{"formula": "LuYCsF7", "sg": "Amm2, No. 38", "xc": "DFT-PBEsol", "remark": "without LO-TO splitting", "highest zone-center phonon [cm⁻¹]": 490}
{"formula": "delafossite CuLaO2", "sg": "R-3m, No. 166", "measured": "highest zone-centre phonon 652 cm⁻¹ (3-layer polytype, powder, Raman)", "xc": "DFT-HSE06", "remark": "without LO-TO splitting", "highest zone-center phonon [cm⁻¹]": 643}
{"formula": "AuK3CsCl3", "sg": "Pm-3m, No. 221", "case": "(111) in-plane biaxial strain of +3%, no out-of-plane cell relaxation", "xc": "DFT-PBEsol", "remark": "without LO-TO splitting", "highest zone-center phonon [cm⁻¹]": 137}
{"formula": "As2Se3", "sg": "P-3m1", "case": "+2.4% biaxial strain in the (0001) plane, other dimensions held", "xc": "SevenNet-l3i5+D3(BJ) (machine-learned potential)", "remark": "without LO-TO splitting", "highest zone-center phonon [cm⁻¹]": 256}